First-principles data

Calculations on a (11-20)-oriented surface of Tl3AsS3 [R3m, No. 160] with r2SCAN+rVV10 yield a surface energy γ of 0.4 J/m^2.
With HSE06, we obtain for Y2Sc2Tl2O [I4/mmm, No. 139] a calculated VBM–CBM gap of 0.0 eV.
As measured, Tl3BS3 (P21/m) has a volume of 24.98 Å³/atom (diffraction). With r2SCAN+rVV10, we obtain for Tl3BS3 [P21/m, No. 11] a cell volume per atom of 25 A^3/atom.
Calculations on a (113)-oriented surface of ThRhCd2 [Cmcm, No. 63] with r2SCAN yield an electron work function of 3.8 eV.
With r2SCAN+rVV10, we obtain for Bi4MgTe7 [P-3m1, No. 164] a crystal density of 7.22 g/cm³, a formation energy with respect to competing phases of 4 meV/atom and a cohesive energy of 2.85 eV atom⁻¹.
Calculations on chalcopyrite ZnGeAs2 [I-42d] (temperature: 600, bands: hse06, carriers: electrons, doping: 19) with phonons at Γ and the response to a field (r2SCAN) yield a static relative permittivity supplied to AMSET of 15.1 and an effective PO phonon energy ħω_PO of 33 meV.
Calculations on Mg2HgTe3 [Imm2, No. 44] with r2SCAN yield a bulk modulus B of 38 GPa.
Calculations on Zn2SiTe4 [I-4, No. 82] with HSEsol yield a calculated VBM–CBM gap of 1.6 eV.